First-principles data

* AlTiN2 (P4/mmm): r²SCAN highest phonon frequency 698 cm-1, mean phonon frequency 426 cm-1, Debye temperature of the mean phonon frequency 817 K, widest phonon gap 0 cm-1, zero point energy 79.2 meV/atom, isochoric specific heat at 298 K 0.683 J/(g K)
* BaGaF6 (R-3m): r²SCAN (remark: has imaginary modes; may be too low, without LO-TO splitting) highest phonon frequency 533 cm-1
* VCaOSe2 (C2/m, No. 12): r²SCAN highest phonon frequency 689 cm-1, mean phonon frequency 211 cm-1, Debye temperature of the mean phonon frequency 404 K, widest phonon gap 171 cm-1, zero point energy 39.2 meV/atom, isochoric specific heat at 298 K 0.424 J/(g K)
* La4N2Se2S (C2/m, No. 12): r²SCAN highest phonon frequency 597 cm-1, highest longitudinal phonon frequency at gamma 597 cm-1, mean phonon frequency 194 cm-1, Debye temperature of the mean phonon frequency 371 K, widest phonon gap 33 cm-1, zero point energy 36.0 meV/atom
* strontium beryllium oxide Sr3Be2O5 (P21/c, No. 14): r²SCAN highest phonon frequency 1074 cm-1, highest longitudinal phonon frequency at gamma 1074 cm-1, mean phonon frequency 384 cm-1, Debye temperature of the mean phonon frequency 736 K, widest phonon gap 205 cm-1, zero point energy 71.3 meV/atom
* intermetallic LaNi2In (Pmma, No. 51): r²SCAN highest phonon frequency 232 cm-1, mean phonon frequency 128 cm-1, Debye temperature of the mean phonon frequency 245 K, widest phonon gap 0 cm-1, zero point energy 23.8 meV/atom, isochoric specific heat at 298 K 0.259 J/(g K)
* Sr3AsP (P21/c, No. 14): r2SCAN+rVV10 highest phonon frequency 280 cm-1, highest longitudinal phonon frequency at gamma 280 cm-1, mean phonon frequency 130 cm-1, Debye temperature of the mean phonon frequency 250 K, widest phonon gap 0 cm-1, zero point energy 24.2 meV/atom
* magnesium zirconium nitride MgZr4N5 (I4/m, No. 87): r²SCAN highest phonon frequency 562 cm-1, mean phonon frequency 353 cm-1, Debye temperature of the mean phonon frequency 677 K, widest phonon gap 44 cm-1, zero point energy 65.6 meV/atom, isochoric specific heat at 298 K 0.421 J/(g K)
* AgCrZrS4 (Imma): r²SCAN highest phonon frequency 373 cm-1, mean phonon frequency 209 cm-1, Debye temperature of the mean phonon frequency 400 K, widest phonon gap 0 cm-1, zero point energy 38.8 meV/atom, isochoric specific heat at 298 K 0.417 J/(g K)
* Li6ZnO4 (P42/nmc): r²SCAN highest phonon frequency 741 cm-1, highest longitudinal phonon frequency at gamma 741 cm-1, mean phonon frequency 410 cm-1, Debye temperature of the mean phonon frequency 787 K, widest phonon gap 0 cm-1, zero point energy 76.3 meV/atom
* A15 IrCr3: r²SCAN highest phonon frequency 289 cm-1, mean phonon frequency 195 cm-1, Debye temperature of the mean phonon frequency 375 K, widest phonon gap 16 cm-1, zero point energy 36.3 meV/atom, isochoric specific heat at 298 K 0.265 J/(g K); vs experimental value: Debye temperature 449 K (calorimetric, specific heat)
* KAs4O6N3 (P6/mmm, No. 191): r²SCAN highest phonon frequency 2153 cm-1, highest longitudinal phonon frequency at gamma 2153 cm-1, mean phonon frequency 395 cm-1, Debye temperature of the mean phonon frequency 758 K, widest phonon gap 690 cm-1, zero point energy 73.4 meV/atom
* Tm2OS2 (P21/c): r²SCAN highest phonon frequency 543 cm-1, mean phonon frequency 232 cm-1, Debye temperature of the mean phonon frequency 445 K, widest phonon gap 70 cm-1, zero point energy 43.2 meV/atom, isochoric specific heat at 298 K 0.263 J/(g K)
* magnesium mercury selenide MgHgSe2 (P1, No. 1): r2SCAN+rVV10 highest phonon frequency 330 cm-1, highest longitudinal phonon frequency at gamma 330 cm-1, mean phonon frequency 141 cm-1, Debye temperature of the mean phonon frequency 271 K, widest phonon gap 8 cm-1, zero point energy 26.3 meV/atom
* magnesium cadmium sulfide MgCd2S3 (Imm2, No. 44): r²SCAN highest phonon frequency 376 cm-1, highest longitudinal phonon frequency at gamma 376 cm-1, mean phonon frequency 198 cm-1, Debye temperature of the mean phonon frequency 381 K, widest phonon gap 28 cm-1, zero point energy 36.9 meV/atom
* intermetallic BaCaAgBi (F-43m, No. 216): r2SCAN+rVV10 highest phonon frequency 156 cm-1, highest longitudinal phonon frequency at gamma 137 cm-1, mean phonon frequency 80 cm-1, Debye temperature of the mean phonon frequency 153 K, widest phonon gap 11 cm-1, zero point energy 14.9 meV/atom